| formula | space group | case | theory | remark | result | experiment |
|---|---|---|---|---|---|---|
| Si2O3(CN2) | R32 | - | r2SCAN+rVV10 | - | ΔEf -1.79 eV/atom | - |
| trigonal Na₂V₃O₇ | P3̄ | - | r2SCAN+U | - | ΔEf -2.43 eV/atom | - |
| rocksalt CaTe | - | - | DFT-HSE06 | - | electronic part of the relative permittivity (εel) 5.75; lowest optical phonon frequency ω_opt(Γ) 155 1/cm; highest optical phonon frequency for q → 0 including the nonanalytic term 219 1/cm | - |
| orthorhombic PtGeS | Pca2₁ | - | TASK | - | computed energy band gap 1.30 eV | - |
| triclinic PbSnC₄N₂H₁₆I₆ | P1 | - | optB86b-vdW | - | mass density 3.74 g/cm^3; energy relative to competing phases 39 meV per atom | - |
| tetragonal CaNiCuP₂ | I4̄m2 | - | DFT-r2SCAN | - | r2SCAN square-wire resistivity ρ (w = 8 nm, T = 300 K) 31.7 μΩ cm | - |
| cubic Al | I4̄3m | spin-restricted | DFT-r2SCAN | - | computed energy band gap 0.00 eV | Al (Fm-3m): band gap = 0 eV (a metal, no gap) |
| monoclinic YBi₇Au₈O₂₄ | Pm | - | DFT-r2SCAN | - | ΔEf -0.92 eV/atom | - |
| monoclinic NaNiO₂ | C2/m | - | r2SCAN+U | - | wavenumber of the softest optical mode at Γ across the two spin configurations 130 1/cm; spin-phonon shift Δωs-ph at q = 0 18 1/cm | - |
| alpha-KNO3 | Pnma | - | DFT-r2SCAN | - | net magnetic moment μ 0.00 μ_B/atom | - |
| PrNi2 | Fd-3m | - | DFT-r2SCAN | - | ΔEf -0.23 eV/atom | - |
| monoclinic PtS₂ | P2/m | - | vdW-DF-cx | - | computed minimum direct band gap 0.62 eV | - |
| monoclinic Pb₆S₅ | C2/m | - | r2SCAN+rVV10 | - | volume per atom 27.2 Å^3/atom | - |
| LiSi6C6 | P3m1 | - | DFT-HSE06 | - | computed energy band gap 1.67 eV | - |
| monoclinic TlAsS₂ | Cc | - | DFT-r2SCAN | - | volume per atom 26.6 Å^3/atom | TlAsS2 (P21/c): volume = 25.76 Å³/atom (diffraction) |
| triclinic Ba₅SrTe₂O₁₂ | P1̄ | - | r2SCAN+rVV10 | - | net magnetic moment μ 0.00 μ_B/atom | - |
| hexagonal Ca₅As₃ | P6₃/mcm | - | DFT-r2SCAN | - | mass density 3.34 g/cm^3; energy relative to competing phases -22 meV per atom; cohesive energy per atom 3.69 eV/atom; total DOS at the Fermi energy 0.06 per eV per atom | density = 3.42 g/cm³ (Mn5Si3 type, X-ray density) |
| orthorhombic Zr₃S₄ | Cmmm | - | DFT-r2SCAN | - | ΔEf -1.81 eV/atom | - |
| CsSc2SbO6 | R-3 | - | DD-RSH-CAM with spin-orbit coupling | - | computed energy band gap 7.51 eV | - |
| monoclinic La₃CuO₆ | P2/m | - | r2SCAN+U+rVV10 | - | volume per atom 14.7 Å^3/atom | - |
| hexagonal Dy₉S₈F₁₁ | P6₃/mmc | - | r2SCAN+rVV10 | - | ΔEf -3.55 eV/atom | - |
| monoclinic Ti₁₀O₁₃N₃ | Cm | - | DFT-r2SCAN | - | bulk modulus B 199 GPa | - |
| trigonal Sc₁₂C₅S₇ | P3̄1m | - | phonons alone in PBEsol, at 300 K | - | electron mean free path at 300 K 11.2 nm | - |
| monoclinic Sr₃Nb₄O₈Te | P2₁/m | - | DFT-r2SCAN | - | bulk modulus B 119 GPa | - |
| rhombohedral PtSeS | R3m | - | vdW-DF-cx | - | computed energy band gap 0.47 eV | - |
| rhombohedral Ti₄C₃O | R3̄m | - | DFT-r2SCAN | - | electron-phonon resistivity at 300 K 38.4 μΩ cm | - |
| tetragonal KNaBa₂Mg₂Ga₂Se₈ | P4̄ | - | DFT-r2SCAN | - | computed energy band gap 2.78 eV | - |
| trigonal KZnGa₃P₄ | P3m1 | - | DFT-r2SCAN | - | modulus of rigidity 39 GPa; elastic modulus (E) 97 GPa | - |
| rhombohedral Na₄Cl | R3̄m | spin-orbit: if heavy | phonons alone in r2SCAN, at 300 K | - | r2SCAN electron-phonon resistivity at 300 K, SOC-corrected where applicable 10.87 μΩ cm; electron mean free path λ at 300 K (r2SCAN, with any SOC correction) 20.7 nm | - |
| Sc4Ir8Al3Si | Pm-3m | - | DFT-r2SCAN | with spin-orbit coupling | energy relative to competing phases 73 meV per atom | - |
| monoclinic Ag₂ZnSiS₄ | Pc | - | an optimally tuned hybrid (PBE-based) | - | optimally tuned αSR 30.3 %; spatial spread of the Wannier orbital on which the hybrid functional is tuned 2.05 Å² | - |
| Zn3ZrTi2N6 | Cmc21 | - | r2SCANh | - | net magnetic moment μ 0.00 μ_B/atom | - |